First-principles data

PBE gives Al2As4In3P [Imm2, orthorhombic] a crystallographic density Dx of 4.589 g/cm³, a mean nearest-neighbour distance of 2.518 Å, a unit-cell edge length a of 4.210 Å, a unit-cell parameter b of 21.06 Å, a length of lattice vector c of 5.952 Å and a mean interatomic distance between arsenic and its 4 nearest neighbouring atoms of 2.582 Å.

PBEsol predicts that As2O7Si [P2_1/c, monoclinic] has a crystallographic density Dx of 4.493 g/cm³, a mean nearest-neighbour distance of 1.704 Å, a unit-cell edge length a of 4.551 Å, a unit-cell parameter b of 7.447 Å, a length of lattice vector c of 6.549 Å and a lattice angle β of the conventional cell of 105.1 deg.

PBEsol predicts that B4N3P [P-43m, cubic] has a crystallographic density Dx of 3.317 g/cm³, a mean nearest-neighbour distance of 1.660 Å, a unit-cell edge length a of 3.875 Å, a mean interatomic distance between nitrogen and its 4 nearest neighbouring atoms of 1.638 Å and a mean interatomic distance between phosphorus and its 4 nearest neighbouring atoms of 1.812 Å.

PBE predicts that AlIn5O12W [P1, triclinic] has a crystallographic density Dx of 6.933 g/cm³, a mean nearest-neighbour distance of 1.992 Å, a unit-cell edge length a of 6.065 Å, a unit-cell parameter b of 6.360 Å, a length of lattice vector c of 6.370 Å and a mean interatomic distance between indium and its 6 nearest neighbouring atoms of 2.225 Å.

PBE gives YSc3AlGaN6 [C2] a crystallographic density Dx of 4.857 g/cm³, a mean nearest-neighbour distance of 2.116 Å, a unit-cell edge length a of 5.426 Å, a unit-cell parameter b of 9.761 Å, a length of lattice vector c of 5.438 Å and a lattice angle β of the conventional cell of 106.2 deg.

PBE predicts that AsAuNa2 [Cmcm, orthorhombic] has a crystallographic density Dx of 5.661 g/cm³, a mean nearest-neighbour distance of 2.765 Å, a unit-cell edge length a of 8.919 Å, a unit-cell parameter b of 7.066 Å, a length of lattice vector c of 5.918 Å and a mean interatomic distance between arsenic and its 2 nearest neighbouring atoms of 2.527 Å. Experiment gives it a = 8.871 Å (on the paper's own axes).

PBE predicts that H4V2Zr [I4_1/a, tetragonal] has a crystallographic density Dx of 5.580 g/cm³, a mean nearest-neighbour distance of 1.836 Å, a unit-cell edge length a of 5.454 Å, a length of lattice vector c of 7.889 Å and a mean interatomic distance between zirconium and its 8 nearest neighbouring atoms of 2.063 Å.

PBE predicts that Al3As2InP2 [Pm, monoclinic] has a crystallographic density Dx of 3.605 g/cm³, a mean nearest-neighbour distance of 2.447 Å, a unit-cell edge length a of 7.003 Å, a unit-cell parameter b of 4.045 Å, a length of lattice vector c of 7.023 Å and a lattice angle β of the conventional cell of 109.4 deg.

PBE predicts that In2Li3Mg2Ni [P-4m2, tetragonal] has a crystallographic density Dx of 4.287 g/cm³, a mean nearest-neighbour distance of 2.781 Å, a unit-cell edge length a of 4.556 Å, a length of lattice vector c of 6.675 Å, a mean interatomic distance between nickel and its 8 nearest neighbouring atoms of 2.754 Å and a mean interatomic distance between lithium and its 8 nearest neighbouring atoms of 2.850 Å.

LDA gives GeO8Pb2Si [Pm, monoclinic] a crystallographic density Dx of 8.146 g/cm³, a mean nearest-neighbour distance of 1.913 Å, a unit-cell edge length a of 4.503 Å, a unit-cell parameter b of 3.059 Å, a length of lattice vector c of 9.518 Å and a lattice angle β of the conventional cell of 90.47 deg.

r2SCAN predicts that Al4AsGa2P2Sb3 [P1, triclinic] has a crystallographic density Dx of 4.162 g/cm³, a mean nearest-neighbour distance of 2.452 Å, a unit-cell edge length a of 7.151 Å, a unit-cell parameter b of 7.152 Å, a length of lattice vector c of 7.155 Å and a mean interatomic distance between arsenic and its 4 nearest neighbouring atoms of 2.485 Å.

PBEsol gives K4O4Ti [P-1, triclinic] a crystallographic density Dx of 2.647 g/cm³, a mean nearest-neighbour distance of 2.187 Å, a unit-cell edge length a of 6.350 Å, a unit-cell parameter b of 6.398 Å, a length of lattice vector c of 9.472 Å and a mean interatomic distance between titanium and its 4 nearest neighbouring atoms of 1.834 Å.

rVV10 predicts that Sn4Ge4Te9S3 [P1] has a crystallographic density Dx of 5.151 g/cm³, a mean nearest-neighbour distance of 2.576 Å, a unit-cell edge length a of 7.771 Å, a unit-cell parameter b of 8.032 Å, a length of lattice vector c of 10.69 Å and a mean S NN distance of 2.289 Å.

PBEsol predicts that ordered Sn0.375Ge0.375Si0.25 [Fmm2, orthorhombic] has a crystallographic density Dx of 4.990 g/cm³, a mean nearest-neighbour distance of 2.504 Å, a unit-cell edge length a of 8.393 Å, a unit-cell parameter b of 8.416 Å, a length of lattice vector c of 11.88 Å and a mean interatomic distance between germanium and its 4 nearest neighbouring atoms of 2.544 Å.

PBE predicts that beta-NaFeO2-type MgN2Si has a crystallographic density Dx of 3.063 g/cm³, a mean nearest-neighbour distance of 1.840 Å, a unit-cell edge length a of 5.321 Å, a unit-cell parameter b of 6.506 Å, a length of lattice vector c of 5.038 Å and a mean interatomic distance between silicon and its 4 nearest neighbouring atoms of 1.767 Å. Experimentally, it has a density of 3.12 g/cm³ (X-ray density, X-ray powder diffraction) and a = 5.271, b = 6.469, c = 4.984 Å (10 K, time-of-flight neutron powder diffraction, on the paper's own axes).

PBE gives InMg2Sn [Cmmm, orthorhombic] a crystallographic density Dx of 4.907 g/cm³, a mean nearest-neighbour distance of 3.197 Å, a unit-cell edge length a of 6.663 Å, a unit-cell parameter b of 8.708 Å, a length of lattice vector c of 3.291 Å and a mean interatomic distance between indium and its 12 nearest neighbouring atoms of 3.235 Å.

PBEsol gives O7Sc3Ta [C222_1, orthorhombic] a crystallographic density Dx of 5.587 g/cm³, a mean nearest-neighbour distance of 2.015 Å, a unit-cell edge length a of 7.205 Å, a unit-cell parameter b of 9.991 Å, a length of lattice vector c of 7.065 Å and a mean interatomic distance between scandium and its 6 nearest neighbouring atoms of 2.177 Å.

PBE predicts that GeC2O6 [C222] has a crystallographic density Dx of 3.308 g/cm³, a mean nearest-neighbour distance of 1.430 Å, a unit-cell edge length a of 4.492 Å, a unit-cell parameter b of 8.312 Å, a length of lattice vector c of 5.181 Å and a mean interatomic distance between carbon and its 4 nearest neighbouring atoms of 1.401 Å.

PBE predicts that Ge2LuO7Sc [C2, monoclinic] has a crystallographic density Dx of 5.441 g/cm³, a mean nearest-neighbour distance of 1.839 Å, a unit-cell edge length a of 6.753 Å, a unit-cell parameter b of 8.904 Å, a length of lattice vector c of 4.957 Å and a lattice angle β of the conventional cell of 102.3 deg.

PBEsol gives Be4Mg2N3P [Cm, monoclinic] a crystallographic density Dx of 2.767 g/cm³, a mean nearest-neighbour distance of 1.864 Å, a unit-cell edge length a of 12.12 Å, a unit-cell parameter b of 3.082 Å, a length of lattice vector c of 5.639 Å and a lattice angle β of the conventional cell of 116.1 deg.

LDA predicts that Ag3AuInY [R3m, rhombohedral] has a crystallographic density Dx of 10.66 g/cm³, a mean nearest-neighbour distance of 2.849 Å, a unit-cell edge length a of 5.388 Å, a length of lattice vector c of 13.46 Å, a mean interatomic distance between silver and its 6 nearest neighbouring atoms of 2.706 Å and a mean interatomic distance between gold and its 6 nearest neighbouring atoms of 2.729 Å.

rev-vdW-DF2 predicts that ordered MoS0.75Se1.25 [Pm, monoclinic] has a crystallographic density Dx of 6.192 g/cm³, a mean nearest-neighbour distance of 2.462 Å, a unit-cell edge length a of 5.627 Å, a unit-cell parameter b of 3.251 Å, a length of lattice vector c of 12.82 Å and a lattice angle β of the conventional cell of 90.46 deg.

PBE predicts that CoIrNi2Si4Ti4 [Pm, monoclinic] has a crystallographic density Dx of 6.857 g/cm³, a mean nearest-neighbour distance of 2.416 Å, a unit-cell edge length a of 6.189 Å, a unit-cell parameter b of 3.711 Å, a length of lattice vector c of 7.090 Å and a lattice angle β of the conventional cell of 90.33 deg.

PBEsol gives AlBGa2N8Zn6 [P1, triclinic] a crystallographic density Dx of 4.759 g/cm³, a mean nearest-neighbour distance of 1.802 Å, a unit-cell edge length a of 5.486 Å, a unit-cell parameter b of 6.303 Å, a length of lattice vector c of 7.528 Å and a mean interatomic distance between aluminum and its 4 nearest neighbouring atoms of 1.916 Å.

PBE predicts that Hf2ZrSnSe8 [P1] has a crystallographic density Dx of 6.944 g/cm³, a mean nearest-neighbour distance of 2.677 Å, a unit-cell edge length a of 6.534 Å, a unit-cell parameter b of 6.549 Å, a length of lattice vector c of 6.709 Å and a mean interatomic distance between zirconium and its 7 nearest neighbouring atoms of 2.785 Å.

PBE predicts that AlGaInN5Sc2 [Cm, monoclinic] has a crystallographic density Dx of 5.612 g/cm³, a mean nearest-neighbour distance of 2.106 Å, a unit-cell edge length a of 10.28 Å, a unit-cell parameter b of 3.112 Å, a length of lattice vector c of 7.729 Å and a lattice angle β of the conventional cell of 117.3 deg.